With DFT-LDA, we obtain for the (001) surface of PbCdOCl2 in P21/c (8.9 Å film) a computed E_g of 2.28 eV. Calculations on VTiHf2O8 in Pmmm with HSE12s (remark: doubtful) yield a computed widest gap in the density of states around E_F of 3.234 eV. With PET-OMat-S (machine-learned potential), we obtain for WHfSi2C4 in P3m1 a V/N of 12.5 Å^3/atom. Experiment gives MnSr2Ge2OS6 (P-421m) a band gap of 3.2 eV (powder, diffuse reflectance). Calculations on MnSr2Ge2OS6 in P-421m with r²SCAN (remark: not the ground state) yield a computed widest gap in the density of states around E_F of 1.989 eV and a computed occupied-unoccupied gap of 1.989 eV. Calculations on InOsO4 in P21/c with r²SCAN yield a magnetic moment of 0.41 μB per atom. With r2SCAN+rVV10, we obtain for ZrRhAs in F-43m (remark: doubtful: it includes the strain energy of another functional's geometry) a formation energy per atom of -1.15 eV/atom. Calculations on dicobalt nitride in Pbcn with HSE yield a density of states within about 0.4 eV of the Fermi energy of 0.464 states/eV per atom. Calculations on a silver substitutional on rhodium (Ag_Rh) (8-fold site) in Zn4NiRh3 in P4/mmm (site fraction 1/12) with r2SCAN+SOC yield a substitution energy of 0.25 eV.